When cubic Hg3BeTe4 (P-43m, cubic) is calculated with r2SCAN+rVV10, the κph,a (300 K, r2SCAN BTE) is 0.77 W/m·K, the b-axis κl at T = 300 K obtained by solving the BTE with the r²SCAN functional is 0.77 W/m·K, the c-axis phonon thermal conductivity κph at T = 300 K (Boltzmann transport equation, r²SCAN meta-GGA) is 0.77 W/m·K, the r2SCAN BTE mean free path Λ50 at 50% thermal conductivity accumulation at 300 K is 31.4 nm, the isotopically pure average lattice thermal conductivity at 300 K (r2SCAN, BTE) is 0.77 W/m·K and the four-phonon scattering fraction for heat-carrying modes at 300 K from the Boltzmann transport equation with r2SCAN is 32.4 %. When Mn2SiO4 (Pnma) is calculated with r²SCAN, the shear modulus G is 51 GPa and the Young's modulus is 135 GPa. Measurements on it find a shear modulus of 53.1 GPa (single crystal, 295 K, Brillouin spectroscopy). When trigonal ZnSnN2 (P3m1, trigonal) is calculated with HSE06, the calculated band gap Eg is 1.8 eV. We ran r²SCAN on HfTa6Mo5 (Immm) and found that its shear modulus G is 71 GPa and its Young's modulus is 192 GPa. We ran HSEsol on orthorhombic Rb2Te2 (Pbam, orthorhombic) and found that its E_form is -0.9 eV/atom. We ran r²SCAN on BiP5 (P21/m) and found that its E_form is 0.0 eV/atom. When monoclinic Au2SbS2 (C2/m, monoclinic) is calculated with r²SCAN, the calculated density is 7.56 g/cm³, the energy relative to the most stable decomposition products is 4 meV atom⁻¹ and the cohesive energy Ec is 3.24 eV/atom. We ran r²SCAN on monoclinic MnFeB2 (P21/m, monoclinic) and found that its cell volume per atom is 8 Å3/atom. We ran r²SCAN on a (101)-oriented tetragonal BaCd4Ge2 surface (P42/mnm, tetragonal) and found that its surface energy per unit area is 0.6 J/m². When a (102)-oriented monoclinic HgTeSe2 surface (P21, monoclinic) is calculated with r2SCAN+rVV10, the surface energy per unit area is 0.3 J/m². When monoclinic BiCo2BP2O10 (P21/m, monoclinic) is calculated with r2SCAN+U (remark: without scattering by spins), the κL along a at 300 K (BTE, r2SCAN+U) is 3.50 W/m·K, the b-axis lattice thermal conductivity κl at T = 300 K from Boltzmann transport theory at the r²SCAN+U level is 3.15 W/m·K, the lattice thermal conductivity along the c axis at 300 K (BTE, r2SCAN+U) is 3.64 W/m·K, the lattice thermal conductivity along the most conductive direction at 300 K (BTE, r2SCAN+U) is 3.87 W/m·K and the directionally averaged isotopically pure lattice thermal conductivity κ_lat at 300 K from the Boltzmann transport equation with r²SCAN+U is 3.49 W/m·K. We ran r²SCAN on rhombohedral Mg3WO6 (R-3, rhombohedral) and found that its magnetic moment per atom is 0.0 μB/atom. When tetragonal CuHg2AlS4 (I-42m, tetragonal) is calculated with HSE06, the calculated direct gap Eg^dir is 1.41 eV. We ran r2SCAN+U+rVV10 on rhombohedral Co3Sb4O6F6 (R3, rhombohedral) and found that its largest atomic magnetic moment is 2.62 μ_B, its saturation magnetization is 0.00 T and its energy advantage of parallel spin alignment over the best alternative arrangement is -32 meV per magnetic atom. When tetragonal Ti2NbO6 (P42/mnm, tetragonal) is calculated with r2SCAN+rVV10, the E_form is -3.2 eV/atom. We ran r²SCAN on a (311)-oriented cubic double perovskite Sr2AlTaO6 surface and found that its valence band maximum below the vacuum level is 5.2 eV.